First-principles data

cubic AlTe (Fm-3m, cubic), +1.5% strain along the [001] axis, no transverse cell relaxation by PET-OMAD-S (machine-learned potential) (remark: without LO-TO splitting) → highest-frequency Γ mode without LO–TO splitting 165 cm⁻¹
tetragonal K2CrH5 (P4/mmm, tetragonal) by DFT-PBEsol → highest spin magnetic moment among all atomic sites 2.274 Bohr magnetons
tetragonal ZrWCoSi2 (I-4m2, tetragonal), (110) plane strained biaxially by +3%, remaining dimensions unchanged by DFT (r2SCAN) → lowest q = 0 optical phonon frequency ν_opt (minus sign if imaginary) 107.6 cm⁻¹
rhombohedral CdAlSbSe (R3m, rhombohedral), -3% isotropic strain within the (0001) plane by hybrid DFT (HSE06) → calculated smallest valence-to-conduction band gap at the same k-point 1.115 eV, strain energy 17.85 meV/atom, average in-plane stress (tensile positive) -3.392 GPa
tetragonal NiGe2 (I4/mcm, tetragonal) by DFT-PBEsol → phonon resistivity ρ_ph perpendicular to c at room temperature 18.70 μΩ-cm, phonon-limited resistivity along the c axis at room temperature 23.38 μΩ-cm, electron-phonon coupling constant λ 0.560, mean free path l_e of conduction electrons at room temperature 5.150 nm
orthorhombic SiS2 (Ibam, orthorhombic) by r²SCAN+D3(BJ) → calculated E_g 3.1 eV
orthorhombic CdHg3STe3 (Amm2, orthorhombic), +1.6% isotropic strain within the (001) plane by Stillinger-Weber (force field) → lowest q = 0 optical phonon frequency ν_opt (minus sign if imaginary) 42.34 cm⁻¹
TaMo3Se7Te (P3m1), at 3 GPa by r²SCAN+D3(BJ) → a-axis lattice constant 3.334 Å, c-axis lattice parameter 25.24 Å, D_calc 7.854 g/cm3, nearest-neighbor distance averaged over all atoms 2.545 Å, shortest Se–neighbor distance in the first coordination shell 2.510 Å, maximum first-shell Se–neighbour separation r_max 2.561 Å
BeZn2Te3 (Imm2) by BLYP+U → lowest q = 0 optical phonon frequency ν_opt (minus sign if imaginary) 58.05 cm⁻¹, mean electronic dielectric constant ε_∞ 8.408, mean long-wavelength refractive index 2.900
tetragonal LuCuOTe (P4/nmm, tetragonal) by DFT (r2SCAN) → D_calc 8.841 g/cm3, nearest-neighbor distance averaged over all atoms 2.433 Å, a-axis lattice constant 3.911 Å, c-axis lattice parameter 9.384 Å, average distance from the Lu site to its 4 nearest neighbors 2.217 Å
rhombohedral Zn2HfTiO6 (R3, rhombohedral) by hybrid DFT (HSE06) → ΔH_f -2.6 eV per atom
tetragonal MnZn2CoSe4 (P-42m, tetragonal), +1.5% strain along the [001] axis, no transverse cell relaxation by hybrid DFT (HSE06) (remark: without LO-TO splitting) → highest-frequency Γ mode without LO–TO splitting 257 cm⁻¹
rhombohedral MgCN2 (R-3m, rhombohedral), [11-20], [1-100] shear strain component = +1.5% by PBE0 → calculated E_g 5.9 eV
Sc2NiP (Amm2) by DFT (LDA) → cell volume per atom 16 Å³/atom
tetragonal MgZrZn (P4/nmm, tetragonal) by PET-MAD-S 1.6 (machine-learned potential) (remark: doubtful: it relaxed to a cell whose proportions differ from the given one's by over 8%; without LO-TO splitting) → highest-frequency Γ mode without LO–TO splitting 253 cm⁻¹
Mg2Hg2S3Se (R3m) by DFT-PBEsol (remark: doubtful: the gap is so narrow that the bands may be inverted) → directional harmonic mean hole mass ⟨1/m_h*⟩⁻¹ 0.166 m_e
trigonal WMo2S5Te (P3m1, trigonal) by r²SCAN+D3(BJ) → a-axis lattice constant 3.226 Å, c-axis lattice parameter 18.93 Å, D_calc 6.461 g/cm3, nearest-neighbor distance averaged over all atoms 2.441 Å, shortest Mo–neighbor distance in the first coordination shell 2.394 Å, maximum first-shell Mo–neighbour separation r_max 2.692 Å
monoclinic ordered Si0.5Ge0.5 (C2/m, monoclinic), pressurized to 2 GPa by TM → calculated smallest valence-to-conduction band gap at the same k-point 0.811 eV
rhombohedral Ga3Al4P6As (R3m, rhombohedral), constrained to the Ga3Al4P6Sb lattice by DFT (r2SCAN) → nearest-neighbor distance averaged over all atoms 2.402 Å, average distance from the As site to its 4 nearest neighbors 2.451 Å
Sn2Si3C3 (Pm), on the lattice of Ge2Si3C3 by r²SCAN+SOC → DOS within ~0.2 eV of E_F 0.191 states/eV per atom
cubic Sn6SiO8 (F-43m, cubic) by DFT (r2SCAN) → cell volume per atom 19 Å³/atom; vs observed: Sn6SiO8 (P63mc): volume 18.77 Å³/atom (diffraction)
L12 AuPd3 by DFT-PBEsol → cell volume per atom 15 Å³/atom
tetragonal Cs2RuClBr5 (I4mm, tetragonal) by PET-OMat-S (machine-learned potential) (remark: without LO-TO splitting) → highest-frequency Γ mode without LO–TO splitting 282 cm⁻¹
tetragonal ordered In0.625Ga0.375Sb (I-4m2, tetragonal) by DFT (r2SCAN) → D_calc 5.555 g/cm3, nearest-neighbor distance averaged over all atoms 2.728 Å, a-axis lattice constant 9.043 Å, c-axis lattice parameter 12.85 Å, average distance from In to its 4 nearest neighbors 2.821 Å, average distance from Ga to its 4 nearest neighbors 2.697 Å